Computed values

[DFT (PBE)] Ag₂Mg, (001) film, t_film ≈ 10 Å, surface ∥ parent {0001}_hex, Al replacing the outermost Ag: work function = 4.21 eV
[DFT (PBE)] β-gallium sesquioxide (C2/m), (100) surface, t_film = 11.9 Å: electron affinity = 4.77 eV; vs experiment: electron affinity = 4 eV (single crystal, (100) face, photoemission spectroscopy)
[DFT (PBEsol)] MoNbB₄ (Pmmm), O substituting for B (site 1 of 2), 1 in every 16 substituted: lattice constant a = 3.085 Å, lattice constant b = 3.216 Å, lattice constant c = 5.452 Å, mean distance from the doped site to its 3 nearest neighbours = 1.988 Å, change in volume per atom = 1.685 %
[PBE+SOC] Sn₂SeTe (R-3m), (11-20) surface, t_film = 8.6 Å (remark: doubtful: it includes the strain energy of another functional's geometry): surface energy = 0.19 J/m2
[r²SCAN+D3(BJ)] gamma-gallium monoselenide: lattice constant a = 3.754 Å, lattice constant c = 24.07 Å, density = 5.042 g/cm³, mean distance to the nearest neighbour = 2.443 Å, mean spacing of the layers = 8.025 Å; vs experiment: a = 3.75, c = 23.91 Å (rhombohedral, 12 atoms per hexagonal cell, Se-rich, 52 to 53.5 at.% Se); GaSe (hexagonal (lamellar)): density = 5.01 g/cm³
[DFT (PBE)] TaC (P63/mmc): density of states within about 0.4 eV of the Fermi level = 0.382 states/eV per atom
[optB88-vdW] HfNCl (hafnium chloronitride) (Pmmn), sheet, 2-layer slab: mean electron mass = 0.37 m_e
[r2SCAN meta-GGA] Cu₅IrMoW (Amm2): density of states within about 0.4 eV of the Fermi level = 0.638 states/eV per atom
[r2SCAN meta-GGA] rock-salt zirconium(III) nitride, neutral B at an interstitial site, 32-atom supercell: largest shift of a host atom = 1.481 Å
[DFT (PBEsol)] CsLiCrO₄ (lithium cesium chromate) (F-43m), (110) surface, t_film = 14.5 Å (remark: doubtful): electron affinity = 4.16 eV
[PBEsol+D3(BJ)] ZnCd₄MgSe₆ (Cm), neutral native Mg interstitial, relative to the pure elements, supercell of 36 atoms (remark: doubtful: it includes the strain energy of another functional's geometry): defect formation energy = 0.12 eV
[DFT (PBE)] NiO (Fm-3m), (110) surface, 7.4 Å film (remark: not the ground state; doubtful): net moment = 0.39 μB/atom
[MACE-MPA-0 (machine-learned potential)] Pb₂CdHg₂Ni (R-3m): lowest optical phonon at the zone centre (negative if imaginary) = 32.73 cm⁻¹
[DFT (PBEsol)] AlScY₂N₄ (I4/mmm): energy of formation = -1.51 eV/atom
[PW91] GaInN₂ (Pmc2₁), (010) surface, t_film = 5.8 Å: computed smallest direct gap = 1.112 eV; vs experiment: In0.5Ga0.5N (alloy, wurtzite, P63mc): band gap = 1.75 eV (film, 295 K, optical absorption)
[DFT-LDA] WNbTaC₃ (I4mm), neutral antisite W on the Ta sublattice, 30-atom supercell: mean outward shift of the defect site's first shell of neighbours = -0.012 Å, largest shift of a host atom = 0.048 Å
[DFT (PBEsol)] Co3SeSi2S (R3m): lattice constant a = 5.029 Å, lattice constant c = 12.24 Å
[PBEsol+U] Zn₃CaO₄ (R3m), F substituting for O (site 2 of 4), doped with 25% fluorine (remark: doubtful): net spin moment of the cell = 0.171 μB, largest spin moment on one atom = 0.027 μB
[DFT (PBEsol)] HfZrO₄ (hafnium zirconate) (I4₁/a), (110) surface, t_film = 5.4 Å: electron affinity = 2.44 eV
[rev-vdW-DF2] SnZnTe2 (R3m) (remark: doubtful: the gap is so narrow that the bands may be inverted): mean electron mass = 0.31 m_e
[PET-OMAD-S (machine-learned potential)] InGa4Sb5 (Cm), neutral Ga-on-Sb antisite (site 3 of 5), 30-atom cell, from the pure elements: defect formation energy = 1.22 eV
[PET-OMat-S+D3(BJ) (machine-learned potential)] SnGeBi₄Se₄Te₄, neutral Te vacancy (site 4 of 4) in a sheet, relative to the pure elements, supercell of 28 atoms: defect formation energy = 1.87 eV
[DFT (PBEsol)] CuCo (R-3m), (11-20) surface, t_film = 6.2 Å: work function = 4.61 eV
[DFT (PBE)] PbGaIn₂Sr₂ (P3m1), neutral In vacancy (next to 3 Pb), 24-atom supercell: mean outward shift of the defect site's first shell of neighbours = -0.436 Å, largest shift of a host atom = 0.443 Å
[DFT (PBE)] Ga₃PAsSb (Imm2), (100) surface, t_film = 8.2 Å: surface energy = 0.52 J/m2
[DFT (PBE)] Cr₃Ti₃S (Cm), (010) surface, t_film = 7.6 Å (remark: doubtful): density of states within about 0.2 eV of the Fermi level = 1.140 states/eV per atom
[DFT (PBEsol)] Pt2GeSi (Pmn21): density of states within about 0.2 eV of the Fermi level = 0.236 states/eV per atom
[PBE+D3] Sb₂SSeTe (P2₁/m), sheet, 2-layer slab: mean electron mass = 0.12 m_e
[DFT (PBE)] TiGeO₄ (Cmmm), (010) surface, t_film = 6.4 Å: computed band gap = 1.72 eV
[DFT (PBEsol)] Hf2MoSiC4 (P3m1): lattice constant a = 3.322 Å, lattice constant c = 11.25 Å
[DFT-LDA] B1 lead monosulfide, neutral antisite S on the Pb sublattice, 32-atom host supercell, Pb-rich regime (remark: doubtful: it includes the strain energy of another functional's geometry): defect formation energy = 4.24 eV
[DFT (PBEsol)] Nb₂AsP (Pmm2) (remark: without LO-TO splitting): top optical phonon = 383 cm-1